Calculated properties

1. Ti5Ru4Al(110) slab (space group P4/mmm, no. 123), d_slab = 8.7 Å: DFT-r2SCAN vacuum work function 4.62 eV
2. BaMg3Ga2 (space group P-1, no. 2): DFT-HSE06 mean density of states in a window of roughly ±0.4 eV centred on E_F 0.400 states/eV per atom
3. CoCuF6 (space group C2/m, no. 12): rVV10 mean density of states in a window of roughly ±0.4 eV centred on E_F 0.523 states/eV per atom, spin polarisation in the vicinity of the Fermi level -86.74 %, highest spin magnetic moment among all atomic sites 0.809 μ_B
4. YGe2NbO8 (space group I-4m2, no. 119), Fe substitutional on Ge (FeGe) (site 1 of 2), 1 of 6 replaced: SOGGA highest spin magnetic moment among all atomic sites 2.940 μ_B
5. La5CoAu2 (space group Pbam): HSEsol calculated band gap 0.00 eV
6. CoAuCuSn3 (space group P-3m1), (10-10) surface, 7.0 Å film: DFT (LDA) (remark: doubtful: it includes the strain energy of another functional's geometry) surface energy γ 1.12 J/m²
7. TiPt3S3Se5 (space group Cm): r2SCAN+D3(BJ) unit cell dimension a 23.09 Å, b-axis lattice constant 3.605 Å, lattice constant c 6.138 Å
8. Co2HfSi2 (space group I4/mmm, no. 139), Nb substitutional on Si (NbSi), 1 of 10 replaced: SG4 substitutional energy 3.97 eV
9. Hf4Zr2C3N3 (space group Pmm2, no. 25), neutral Hf vacancy (VHf) (site 1 of 4), simulation box of 24 atoms: DFT-HSE06 mean density of states in a window of roughly ±0.4 eV centred on E_F 0.117 states/eV per atom
10. ZrNi2Zn3 (space group P6/mmm), neutral Zr vacancy, 36-atom cell: DFT-r2SCAN average outward breathing displacement of the defect's nearest neighbours 0.015 Å, maximum host-atom displacement 0.080 Å
11. ferroelectric LiNbO3 (space group R3c), Fe substituting for Li, 1 in 8: r2SCAN+rVV10 net spin magnetic moment per cell 3 μ_B, highest spin magnetic moment among all atomic sites 3.523 μ_B
12. YPtGa2Al4 (space group P4/mmm, no. 123): DFT-PBEsol mean atomic volume 18.2 A^3/atom
13. Sb6SeTe8, neutral Sb vacancy (next to 1 Se and 5 Te) in a sheet, 30-atom cell: DFT (LDA) vacuum work function 4.93 eV
14. Cd3Zn3Se5Te (space group P3m1), I substituting for Se (site 2 of 5), 1 in 15: GAM substitutional energy 0.63 eV
15. BaIrPtS2O4 (space group C2, no. 5): DFT-HSE06 highest spin magnetic moment among all atomic sites 1.310 μ_B
16. BaAgBi (space group P-6m2, no. 187): DFT-PBEsol mean atomic volume 32.5 A^3/atom; vs observed: BaAgBi (P63/mmc): volume = 32.39 Å³/atom (diffraction)
17. ordered Cd0.8Hg0.2Se (space group R3m, no. 160): DFT-r2SCAN unit cell dimension a 4.350 Å, lattice constant c 53.20 Å, calculated density 5.971 g cm⁻³, nearest-neighbor distance averaged over all atoms 2.660 Å, minimum nearest-neighbour distance 2.658 Å
18. Ca3LaZn8 (space group P3, no. 143): DFT-HSE06 mean density of states in a window of roughly ±0.4 eV centred on E_F 0.395 states/eV per atom
19. NaBa4CuC2O10 (space group I-42m), neutral Ba vacancy, 36-atom cell, from the pure elements: DFT-HSE06 defect formation enthalpy ΔH_f 7.76 eV
20. SrSc2Te4 (space group P21/m, no. 11), neutral Te vacancy (VTe) (next to 4 Sc), relative to the pure elements, supercell of 28 atoms: PET-OMat-S (machine-learned potential) defect formation enthalpy ΔH_f 3.06 eV
21. TiCo2Al (space group P4/mmm, no. 123): DFT-r2SCAN mean density of states in a window of roughly ±0.4 eV centred on E_F 0.320 states/eV per atom, spin polarisation in the vicinity of the Fermi level 85.07 %, highest spin magnetic moment among all atomic sites 0.873 μ_B; vs observed: TiCo2Al (Fm-3m): ordered moment = 0.35 μB (for Co)
22. NbS2 (space group P42/mnm): DFT-r2SCAN mean density of states in a window of roughly ±0.4 eV centred on E_F 0.541 states/eV per atom
23. BeCd2O3 (space group Cmc21): DFT-HSE06 calculated band gap 2.20 eV
24. Sr2Pt2Al3(001) slab (space group C2/m, no. 12), d_slab = 12.9 Å: HISS vacuum work function 3.24 eV